When monoclinic ordered Hf0.75Zr0.25N [C2/m] is calculated with r²SCAN, the cell volume per atom is 11.6 A^3/atom.

We ran MACE-MPA-0 (machine-learned potential) on Ge3C [P3m1] (at 12 GPa) and found that its cell volume per atom is 15.4 A^3/atom.

We ran LDA on L12 Ni3Pt [Pm-3m] (at a pressure of 8 GPa) and found that its cell volume per atom is 11.0 A^3/atom.

We ran PET-OMAD-S (machine-learned potential) on monoclinic PbSi5 [P2/m] and found that its cell volume per atom is 22.6 A^3/atom.

When PtIrNi2Si4 [Pm] is calculated with PBE, the cell volume per atom is 13.7 A^3/atom.

We ran PET-OMat-S (machine-learned potential) on rhombohedral CSi6Sn [R3m] (+1.5% isotropic strain within the (0001) plane) and found that its cell volume per atom is 19.5 A^3/atom.

We ran PBEsol on orthorhombic La3Ni4Si4 [Immm] (-0.5% isotropic strain within the (001) plane) and found that its cell volume per atom is 17.8 A^3/atom.

We ran PBE on RuPt2Ni2Si4 [P3m1] and found that its cell volume per atom is 15.0 A^3/atom.

We ran PET-OMAD-S (machine-learned potential) on trigonal ordered In0.5Al0.5P [P3m1] and found that its cell volume per atom is 22.8 A^3/atom.

In the lab, TiO2 (P42/mnm) at ambient pressure shows a volume of 10.41 Å³/atom (diffraction). When TiO2 [Pca21] (at 7.5 GPa) is calculated with PBEsol, the cell volume per atom is 9.0 A^3/atom.

We ran PBEsol on rhombohedral Al3Ga4P7 [R3m] and found that its cell volume per atom is 20.3 A^3/atom.

We ran SevenNet-l3i5 (machine-learned potential) on LiLaHfTiO6 [F-43m] and found that its cell volume per atom is 12.7 A^3/atom.

When tetragonal O5SbTa [I4mm] (at a pressure of 10 GPa) is calculated with PBEsol, the cell volume per atom is 17.0 A^3/atom.

Experiment gives unstrained O5Ta2 (Pmmm) a volume of 12.73 Å³/atom (diffraction). We ran PBE on orthorhombic O5Ta2 [Cmmm] (under uniaxial strain of +2% in the [010] direction) and found that its cell volume per atom is 14.2 A^3/atom.

In experiments on PbTe (Fm-3m), the volume is 33.90 Å³/atom (diffraction). When rock-salt PbTe [Fm-3m] is calculated with r2SCAN+rVV10, the cell volume per atom is 34.2 A^3/atom.

When trigonal ordered Mg0.5Zn0.5S0.5Se0.5 [P3m1] is calculated with SevenNet-0 (machine-learned potential), the cell volume per atom is 23.4 A^3/atom.

We ran SevenNet-0 (machine-learned potential) on tetragonal HfNbO4 [P-4m2] and found that its cell volume per atom is 11.2 A^3/atom.

Experiment gives MgO (Fm-3m) a volume of 9.34 Å³/atom (diffraction). We ran SevenNet-l3i5 (machine-learned potential) on MgO [R-3m] and found that its cell volume per atom is 9.7 A^3/atom.

In experiments on HgTi3 (Pm-3n), the volume is 17.44 Å³/atom (diffraction). We ran r²SCAN on A15 HgTi3 [Pm-3n] and found that its cell volume per atom is 17.3 A^3/atom.

In the lab, Ni (Fm-3m) shows a volume of 10.94 Å³/atom (293 K, diffraction). We ran PBE on hcp Ni [P6_3/mmc] (spin-restricted) and found that its cell volume per atom is 10.8 A^3/atom.

When rhombohedral ordered ZnS0.5Se0.5 [R-3m] is calculated with rev-vdW-DF2, the cell volume per atom is 17.9 A^3/atom.

When Pt4SiGe3 [Pm] (+2% biaxial strain in the (100) plane) is calculated with PBEsol, the cell volume per atom is 16.1 A^3/atom.

When Eu3CoTa2O9 [P-3m1] is calculated with PBE+U, the cell volume per atom is 13.2 A^3/atom.

We ran r²SCAN on cubic BiNa3Se4 [I-43m] and found that its cell volume per atom is 26.8 A^3/atom.

When rhombohedral B5N4P [R3m] is calculated with GFN1-xTB (tight binding), the cell volume per atom is 7.0 A^3/atom.

We ran MACE-MPA-0 (machine-learned potential) on orthorhombic TaZn2 [Cmmm] and found that its cell volume per atom is 15.5 A^3/atom.

As measured, HfN (Fm-3m) has a volume of 11.53 Å³/atom (diffraction). When hexagonal HfN [P6_3/mmc] is calculated with PBEsol, the cell volume per atom is 11.3 A^3/atom.

When NbWSSe3 [P3m1] (-2% biaxial strain in the (0001) plane) is calculated with PBE+D3(BJ), the cell volume per atom is 19.2 A^3/atom.

We ran r²SCAN on trigonal AlAsGaN [P3m1] and found that its cell volume per atom is 16.5 A^3/atom.

We ran PBE on YScO3 [P2/m] and found that its cell volume per atom is 12.6 A^3/atom.

In experiments on TiC (Fm-3m), the volume is 10.13 Å³/atom (diffraction). We ran WC on zinc-blende TiC [F-43m] and found that its cell volume per atom is 12.9 A^3/atom.

When Sb (Pm-3m) is measured, the volume is 31.55 Å³/atom (diffraction). When Sb [Pm-3m] is calculated with LDA+SOC, the cell volume per atom is 28.4 A^3/atom.